Computed values

With Stillinger-Weber (force field), we obtain for orthorhombic Zn8SSe2Te5 (Pmm2) a lowest ω_opt(Γ) (< 0 if imaginary) of 37.89 cm⁻¹.
Calculations on tetragonal Ta4V5 (I4/mmm) with PET-OMAD-S (machine-learned potential) yield a lowest ω_opt(Γ) (< 0 if imaginary) of 84.13 cm⁻¹.
With DFT-LDA, we obtain for V2In (Cmcm) (remark: doubtful: the cells may differ in a second way, such as a distortion that only some of them made, so their differences needn't come from the stated change) a formation energy from the elements of 0.13 eV/atom.
With r2SCAN meta-GGA, we obtain for cubic ordered Zn0.25Mg0.75S (P-43m) a Hill-averaged Poisson ratio of 0.262, an isotropic aggregate V_P of 4.809 km s⁻¹, a transverse wave speed c_T in a polycrystalline solid of 2.731 km s⁻¹ and a Θ_D (elastic) of 308.9 K.
With HSE06+D3, we obtain for triclinic C6H11NSe5 (P1) (8 GPa) a d_max from H to its first coordination shell of 1.507 angstrom and a relative change in volume ΔV/V_0 of -25.54 %.
Calculations on trigonal FeNiTe (P-3m1) with r2SCAN+rVV10 (remark: doubtful) yield a formation energy from the elements of -0.14 eV/atom.
With WC, we obtain for tetragonal ordered Cd0.25Zn0.75O (P-4m2) ((001) biaxial strain, ε_∥ = -2.25%, ε_⊥ = 0) a calculated lowest direct band-gap energy E_dir of 0.174 eV. Experimentally, Cd0.25Zn0.75O (alloy, P63mc) has a band gap of 2.46 eV (film, near-band-edge luminescence).
Calculations on rhombohedral Rb3KIn4Sb4H4 (R3m) with optB88-vdW yield a CBM effective mass of 0.06 m₀.
Calculations on orthorhombic Ge3Si6C (Imm2) with PET-OMAD-S (machine-learned potential) (remark: without LO-TO splitting) yield a top zone-centre optical mode of 543 cm⁻¹.
Calculations on ScGa3Al3N7 (Cm) (-3% uniaxial strain along [010]) with r2SCAN meta-GGA yield a CBM effective mass of 0.30 m₀.
With DFT-LDA, we obtain for triclinic C9Fe3O9Te2 (P-1) (0.5 GPa) a CBM effective mass of 4.20 m₀.
With mBEEF, we obtain for NbMoSi2C4 (P3m1) a cell volume per atom of 11.9 Å³/atom.
With r2SCAN meta-GGA, we obtain for cubic IrSi2 (Fm-3m) a N(E) within ~0.2 eV of E_F of 0.297 states/eV per atom, an average Fermi velocity of 9.081 10⁵ m/s, a shear modulus (VRH average) of 25.18 GPa, an E_Hill of 72.50 GPa, an elastic stiffness c11 of 217.7 GPa and an elastic stiffness c12 of 190.5 GPa.
Calculations on orthorhombic BaSiO3 (P212121) (-1.2% (001) biaxial strain) with r2SCAN meta-GGA yield an onset of the high-absorption region (α ≥ 10/μm) of 6.613 eV, a reflectance R at λ = 589 nm of 7.070 %, a 589 nm refractive index of 1.724, a k at 589 nm of 0.000, a 193 nm refractive index of 2.137 and a k at 193 nm of 0.097. In experiments on unstrained BaSiO3 (P212121), the refractive index is 1.67.
Calculations on TiAl3-type Pd3In (I4/mmm) (sheared by +2.4% between the [100] and [001] axes) with r2SCAN meta-GGA yield a N(E) within ~0.2 eV of E_F of 0.382 states/eV per atom, an average Fermi velocity of 6.821 10⁵ m/s, an energy relative to the unstrained structure of 2.355 meV atom⁻¹ and a σ_shear of 1.924 GPa.
With HSE06 hybrid DFT, we obtain for a sheet of NbSe2Cl2 a calculated lowest direct band-gap energy E_dir of 2.161 eV.
With r2SCAN meta-GGA, we obtain for tetragonal FePt2Ni (P4/mmm) (+0.75% (001) biaxial strain) a net spin moment of 1.29 Bohr magnetons per atom.
Calculations on trigonal SbSeBr (P3m1) (ordered, space group P3m1, 12% unlike pairs) with r2SCAN+D3(BJ) yield a mass density of 5.255 g/cc, a nearest-neighbor distance averaged over all atoms of 2.861 angstrom, a lattice parameter along the a axis of 4.067 angstrom and a c of 24.77 angstrom. When SbSeBr (Pnma) is measured, the density is 5.57 g/cm³ (298 K, X-ray).
With SevenNet-0 (machine-learned potential), we obtain for orthorhombic In2Ga2As3Sb (Fmm2) a cell volume per atom of 28.2 Å³/atom.
With DFT (PBEsol), we obtain for tetragonal FePt6Ni (P4/mmm) a cell volume per atom of 14.1 Å³/atom.
With DFT-LDA, we obtain for rhombohedral Y2Ga2Se (R-3m) a N(E) within ~0.2 eV of E_F of 0.244 states/eV per atom.
With DFT (PBEsol), we obtain for rhombohedral SrNiCl6 (R-3) a cell volume per atom of 23.4 Å³/atom.
With MACE-MPA-0 (machine-learned potential), we obtain for trigonal Zr2MoSiC4 (P3m1) a lowest ω_opt(Γ) (< 0 if imaginary) of 61.95 cm⁻¹.
Calculations on trigonal PtGe4 (P3121) with SevenNet-0 (machine-learned potential) yield a bulk modulus of 84 GPa.
Calculations on In3Al2Sb3P2 (C2/m) with PET-MAD-S 1.6 (machine-learned potential) yield a lowest ω_opt(Γ) (< 0 if imaginary) of 43.27 cm⁻¹.
Calculations on wurtzite CdTe (P63mc) with DFT (PBEsol) yield a cell volume per atom of 33.9 Å³/atom. As measured, CdTe (F-43m) has a volume of 34.01 Å³/atom (diffraction).
Calculations on rhombohedral In6GaAs7 (R3) with r2SCAN0 yield a calculated lowest direct band-gap energy E_dir of 1.338 eV.
With DFT (PBEsol), we obtain for rhombohedral MnBO3 (R-3c) (lattice parameters set to YbBO3 values) a net spin moment of 0.80 Bohr magnetons per atom.
With MACE-MPA-0 (machine-learned potential), we obtain for tetragonal Ir8Li3ZnGe4 (I4/mmm) (lattice parameters set to Co8Li3ZnGe4 values) a shear modulus (VRH average) of 159.0 GPa, an E_Hill of 421.5 GPa, an elastic stiffness c11 of 580.5 GPa, an elastic stiffness c12 of 313.0 GPa, an elastic stiffness c13 of 292.5 GPa and an elastic stiffness c33 of 669.9 GPa.
Calculations on MoRuCoSi3 (Pmm2) with PET-OMat-S (machine-learned potential) (remark: without LO-TO splitting) yield a top zone-centre optical mode of 356 cm⁻¹.
Calculations on rhombohedral CrCl3 with HSEsol yield a net spin moment of 0.75 Bohr magnetons per atom. In experiments on it, the saturation moment per atom is 0.75 μB (rhombohedral low-temperature phase, in a saturating field, 2 K, magnetization).
With r2SCAN meta-GGA, we obtain for rhombohedral CsLaS2 (R-3m) a cell volume per atom of 32.9 Å³/atom.